Calculated properties

- W2RuFe3 (Ama2): PBEsol electronic density of states near the Fermi level (within about 0.4 eV) 1.152 states/eV per atom, DOS spin polarization near EF 6.28 %, largest atomic spin magnetic moment 1.234 μ_B
- cubic Ba2BiO6Ta, under biaxial strain of -0.5% in the (110) plane: PBEsol strain energy per atom 0.636 meV atom⁻¹, mean in-plane stress σ∥ (positive = tensile) -1.123 GPa
- As3GaN4 (#156): SevenNet-l3i5 (machine-learned potential) V/N 15 Å³ per atom
- rhombohedral graphite (C) (R-3m), started as C2/m: AIREBO (force field) (remark: doubtful: it includes the strain energy of another functional's geometry) energy per atom referenced to the R-3m structure 0.02 meV atom⁻¹
- cubic Heusler GeMn3 (#225): MACE-MPA-0 (machine-learned potential) energy per atom referenced to the P63/mmc structure 19.21 meV atom⁻¹
- IrNiSi (#216): PET-OMat-S (machine-learned potential) elastic constant C11 214.8 GPa, elastic constant C12 220.6 GPa, elastic constant C44 -48.87 GPa
- CdMgO4Zn2 (#38), under biaxial strain of +2.4% in the (001) plane: PBEsol+D3(BJ) effective mass of electrons 0.17 m0
- N2NbZr (#2): rev-vdW-DF2 electronic density of states near the Fermi level (within about 0.4 eV) 0.364 states/eV per atom
- GaBAsSb (R3m): PBE V/N 21 Å³ per atom
- AlCo2Cu2 (#44), [100] axis strained uniaxially by -0.5%: EAM (force field) (remark: doubtful: it relaxed to a cell whose proportions differ from the given one's by over 8%) V/N 12 Å³ per atom
- ScGaO3 (Cm): PBE effective mass of electrons 0.40 m0
- hcp Au (#194): PBE+D3 V/N 17 Å³ per atom [experimental value: volume 17.77 Å³/atom (diffraction)]
- AuGeTl (#186): PBEsol theoretical electronic band gap 0.0 eV
- Al4SSe2Te (#156): SevenNet-l3i5+D3(BJ) (machine-learned potential) lowest Γ-point phonon frequency excluding acoustic modes (imaginary reported as negative) 16.13 1/cm
- ordered Hf0.25Ti0.75O2 (#21): GW (G0W0 from PBEsol) theoretical electronic band gap 3.9 eV
- NTa (#194), using the MoN cell parameters: PBEsol ⟨dNN⟩ 2.157 angstrom, mean Ta-site bond distance (CN = 6) 2.157 angstrom
- hexagonal SeZn: LDA V/N 22 Å³ per atom [experimental value: volume 22.39 Å³/atom (diffraction)]
- O3Y2 (#167), under biaxial strain of -1.5% in the (0001) plane: PBEsol (remark: doubtful) reciprocal of the direction-averaged inverse hole effective mass 1.644 m0
- Al10CoMo (#148), under biaxial strain of +0.8% in the (0001) plane: PBEsol electronic density of states near the Fermi level (within about 0.4 eV) 0.476 states/eV per atom, strain energy per atom 1.061 meV atom⁻¹, mean in-plane stress σ∥ (positive = tensile) 1.455 GPa
- geikielite (MgO3Ti) (#148): MACE-MPA-0 (machine-learned potential) lowest Γ-point phonon frequency excluding acoustic modes (imaginary reported as negative) 211.4 1/cm
- Al3As4Ga5Sb4 (#8), [100] axis strained uniaxially by -1%: LDA V/N 25 Å³ per atom
- rock-salt ScN (Fm-3m): PBEsol (remark: without LO-TO splitting) maximum zone-center phonon frequency (no LO-TO splitting) 304 1/cm [experimental value: ScN (Fm-3m): highest zone-centre phonon 340.7 cm⁻¹ (film, spectroscopic ellipsometry)]
- MoNiSe6Sr2 (#225): RPBE (remark: doubtful: it includes the strain energy of another functional's geometry) formation enthalpy -0.7 eV/atom
- wurtzite GaN, under biaxial strain of +1.2% in the (11-20) plane: HSE06@PBE theoretical direct band gap 2.978 eV [experimental value: unstrained GaN (P63mc): band gap 3.45 eV (298 K, direct)]
- LaTaO4 (P-4m2): HSE06@PBE theoretical electronic band gap 3.9 eV
- SnSi4 (Cm), -0.5% biaxial strain in the (010) plane: WC strain energy per atom 0.612 meV atom⁻¹, mean in-plane stress σ∥ (positive = tensile) -0.868 GPa
- C2CuFe7 (#123): LDA (remark: doubtful) density of states at the Fermi energy 0.540 states/eV per atom
- ordered Ga0.75Al0.25As (#25): PBE formation enthalpy -0.4 eV/atom
- Be3Cd2Se7Zn2 (#160): MACE-MPA-0+D3(BJ) (machine-learned potential) formation enthalpy -0.6 eV/atom
- NiRu (#166), under biaxial strain of +1% in the (0001) plane: PBE electronic density of states near the Fermi level (within about 0.2 eV) 1.431 states/eV per atom, strain energy per atom 3.979 meV atom⁻¹, mean in-plane stress σ∥ (positive = tensile) 5.213 GPa
- C2HfNZr2 (#156): PBEsol electronic density of states near the Fermi level (within about 0.2 eV) 0.170 states/eV per atom, direction-averaged ωp 5.218 eV, unscreened plasma energy in the basal plane 5.653 eV, free-carrier plasma energy in the c direction 4.217 eV, direction-averaged ρλ 15.54 10⁻¹⁶ Ω m², in-plane ρλ product 13.26 10⁻¹⁶ Ω m²
- MgAlCH (#123), [110] axis strained uniaxially by -0.75%: SevenNet-0 (machine-learned potential) (remark: doubtful: it relaxed to a cell whose proportions differ from the given one's by over 8%) V/N 10 Å³ per atom